Within HSE06+D3(BJ), monoclinic C₅H₄Cl₂OS₂ [C2/c] is found to have a calculated Eg (direct) of 4.133 eV, a direction-averaged hole mass mh (harmonic mean) of 1.579 m₀, a VRH shear modulus G of 6.54 GPa, a polycrystalline Young's modulus (Hill) of 16.36 GPa and a νH of 0.250.
zinc blende cadmium monosulfide was studied in HSE06 hybrid DFT, where its calculated Eg (direct) equals 2.192 eV. In experiments on it, the band gap is 2.42 eV (sphalerite, 298 K).
NaCaLaBr6 [P3] (on the lattice of NaPbLaBr6) was studied in r2SCAN meta-GGA, where its calculated Eg (direct) equals 3.639 eV.
Within evGW0@PBEsol, rhombohedral butter of arsenic [R-3] is found to have a calculated Eg (direct) of 6.808 eV.
Within SCAN0, trigonal nickel platinum oxide (NiPtO₄) [P-3m1] is found to have a calculated Eg (direct) of 2.529 eV.
Within r2SCAN meta-GGA, rhombohedral indium gallium zinc oxide [R3m] (+1.5% equibiaxial strain in (10-10), other strain components zero) is found to have a calculated Eg (direct) of 1.568 eV. As measured, unstrained InGaZnO4 (R-3m) has a band gap of 3.27 eV (powder, optical gap).
chalcopyrite-type zinc tin antimonide (-1.5% strain applied along the [100] axis) was studied in HISS, where its calculated Eg (direct) equals 0.853 eV, its E_strained − E_unstrained equals 1.171 meV/atom and its uniaxial stress (tension positive) equals -0.797 GPa. As measured, unstrained ZnSnSb2 (I-42d) has a band gap of 0.4 eV.
tetragonal ZnBa₃As₂O [P4/mmm] (at 1 gigapascals) was studied in HSE06 hybrid DFT, where its calculated Eg (direct) equals 1.060 eV and its median optical excitation energy equals 5.012 eV.